DFT results

According to PET-MAD-S 1.6 (machine-learned potential), In3AlAs3N in R3m has a formation energy of -0.30 eV/atom.
At the TASK level, SrAl2S4 in I422 (remark: doubtful) shows a CBM effective mass of 0.57 m_e.
At the DFT (LDA) level, Pb2Sn2SeSTe2 in Pm shows a lowest optical-branch frequency at the BZ center (negative for an imaginary mode) of 22.75 cm-1.
In experiments on unstrained SiC (3C, F-43m), the smallest direct gap is 6.0 eV (298 K). At the WC level, wurtzite SiC (shear strain of +3% between the [1-100] and [11-20] directions) shows a computed minimum direct band gap of 3.771 eV.
At the DFT-r2SCAN level, Mg2HgZnTe4 in P3m1 shows a ρ_calc of 5.211 g/cm^3, an average nearest-neighbor distance of 2.751 angstrom, a unit-cell parameter a of 4.521 angstrom, a length of lattice vector c of 14.86 angstrom and a ⟨d⟩ from the Te site to its 4 NNs of 2.775 angstrom.
At the DFT-PBEsol level, GaAlBSb3 in Imm2 shows a Debye characteristic temperature from elastic data of 296.4 K.
Experimentally, unstrained AgAlO2 (P63/mmc) has a volume of 11.09 Å³/atom (diffraction). At the PET-OMAD-S+D3(BJ) (machine-learned potential) level, 2H-AgAlO2 (ε_[1-100] = +0.75%, uniaxial) shows a mean atomic volume of 10.8 A^3/atom.
According to DFT-r2SCAN, CsBiSTe in R3m has a CBM effective mass of 0.19 m_e.